At the r2SCAN+U level, Sr12Mn6O23 in #2 (remark: the magnetic order is undecided) shows a largest atomic moment of 3.16 μB, a magnetisation of 0.00 T and a lead of parallel spins over the best other order of -17 meV per magnetic atom.

At the r2SCAN+U level, NaV2O4 in C2/c (remark: the magnetic order is undecided) shows a largest atomic moment of 1.17 μB, a magnetisation of 0.42 T and a lead of parallel spins over the best other order of 0.0 meV per magnetic atom.

According to r2SCAN+rVV10, 3R-LiTiS2 in #166 (remark: the magnetic order is undecided) has a largest atomic moment of 0.72 μB, a magnetisation of 0.17 T, a size of the spin polarisation at Fermi level of 59 % and a lead of parallel spins over the best other order of 0.0 meV per magnetic atom.

According to r2SCAN meta-GGA, Mg2CoZn3 in #166 has a largest atomic moment of 1.40 μB, a magnetisation of 0.00 T, a size of the spin polarisation at Fermi level of 0.00 % and a lead of parallel spins over the best other order of -8 meV per magnetic atom.

According to r2SCAN meta-GGA, Ru2TcGa in #225 has a largest atomic moment of 1.50 μB, a magnetisation of 0.00 T, a size of the spin polarisation at Fermi level of 0.00 % and a lead of parallel spins over the best other order of -85 meV per magnetic atom.

According to r2SCAN meta-GGA, GaCrO3 in #12 has a largest atomic moment of 2.41 μB, a magnetisation of 0.00 T and a lead of parallel spins over the best other order of -4 meV per magnetic atom.

At the r2SCAN meta-GGA level, Gd2GaSbO7 in #74 shows a largest atomic moment of 6.84 μB, a magnetisation of 0.00 T and a lead of parallel spins over the best other order of -3 meV per magnetic atom.

At the r2SCAN meta-GGA level, Sr3Cr2O8 in R-3m (remark: the magnetic order is undecided) shows a largest atomic moment of 0.75 μB, a magnetisation of 0.13 T, a size of the spin polarisation at Fermi level of 100 % and a lead of parallel spins over the best other order of 0.0 meV per magnetic atom. As measured, Sr3Cr2O8 (monoclinic, orbitally ordered, C2/c) has a saturation moment per atom of 0.1515 μB (single crystal, in a saturating field, 1.5 K, pulsed high-field magnetisation).

At the r2SCAN+U level, Mo9O26 in P2/c (remark: the magnetic order is undecided) shows a largest atomic moment of 0.20 μB, a magnetisation of 0.00 T and a lead of parallel spins over the best other order of 0.0 meV per magnetic atom.

At the r2SCAN meta-GGA level, GdUTe4 in #44 shows a largest atomic moment of 7.05 μB, a magnetisation of 0.00 T, a size of the spin polarisation at Fermi level of 0.00 % and a lead of parallel spins over the best other order of -11 meV per magnetic atom.

According to r2SCAN+U, Cr3MoO6 in #146 has a largest atomic moment of 2.47 μB, a magnetisation of 0.00 T and a lead of parallel spins over the best other order of -86 meV per magnetic atom.

At the r2SCAN meta-GGA level, UAlGe2 in #123 shows a largest atomic moment of 1.88 μB, a magnetisation of 0.00 T, a size of the spin polarisation at Fermi level of 0.00 % and a lead of parallel spins over the best other order of -85 meV per magnetic atom.

At the r2SCAN+rVV10 level, Sc4IrIn3 in #123 (remark: the magnetic order is undecided) shows a largest atomic moment of 0.40 μB, a magnetisation of 0.07 T, a size of the spin polarisation at Fermi level of 25 % and a lead of parallel spins over the best other order of -1 meV per magnetic atom.

According to r2SCAN meta-GGA, Gd2In5 in #65 has a largest atomic moment of 7.26 μB, a magnetisation of 0.00 T, a size of the spin polarisation at Fermi level of 0.00 % and a lead of parallel spins over the best other order of -23 meV per magnetic atom.

According to r2SCAN+U, Cu2VO3(AsO4) in #9 has a largest atomic moment of 0.73 μB, a magnetisation of 0.00 T and a lead of parallel spins over the best other order of -8 meV per magnetic atom.

According to r2SCAN meta-GGA, Tb2Fe12P7 in #6 (remark: 4f moments left out; the magnetic order is undecided) has a largest atomic moment of 2.82 μB, a magnetisation of 0.18 T, a size of the spin polarisation at Fermi level of 15 % and a lead of parallel spins over the best other order of -36 meV per magnetic atom.

At the r2SCAN meta-GGA level, TbScGe in #139 (remark: 4f moments left out) shows a largest atomic moment of 0.26 μB, a magnetisation of 0.15 T, a size of the spin polarisation at Fermi level of 49 % and a lead of parallel spins over the best other order of 13 meV per magnetic atom.

At the r2SCAN+rVV10 level, Y6MnBi2 in #189 shows a largest atomic moment of 3.90 μB, a magnetisation of 0.06 T, a size of the spin polarisation at Fermi level of 25 % and a lead of parallel spins over the best other order of 115 meV per magnetic atom.

According to r2SCAN meta-GGA, BeVS3 in #36 (remark: the magnetic order is undecided) has a largest atomic moment of 1.01 μB, a magnetisation of 0.10 T and a lead of parallel spins over the best other order of 0.0 meV per magnetic atom.

At the r2SCAN meta-GGA level, GdAu in #63 shows a largest atomic moment of 7.14 μB, a magnetisation of 0.00 T, a size of the spin polarisation at Fermi level of 0.00 % and a lead of parallel spins over the best other order of -19 meV per magnetic atom.

At the r2SCAN meta-GGA level, NiAs-type FeSb in P63/mmc shows a largest atomic moment of 2.51 μB, a magnetisation of 0.00 T, a size of the spin polarisation at Fermi level of 0.00 % and a lead of parallel spins over the best other order of -65 meV per magnetic atom.

According to r2SCAN+U, pseudolyonsite (Cu3V2O8) has a largest atomic moment of 0.71 μB, a magnetisation of 0.00 T and a lead of parallel spins over the best other order of -8 meV per magnetic atom.

According to r2SCAN meta-GGA, Na2Mn3O7 in P-1 has a largest atomic moment of 2.42 μB, a magnetisation of 0.00 T and a lead of parallel spins over the best other order of -14 meV per magnetic atom.

According to r2SCAN meta-GGA, YMn4Ga4Al4 in #139 (remark: the magnetic order is undecided) has a largest atomic moment of 3.09 μB, a magnetisation of 0.00 T, a size of the spin polarisation at Fermi level of 0.00 % and a lead of parallel spins over the best other order of -3 meV per magnetic atom.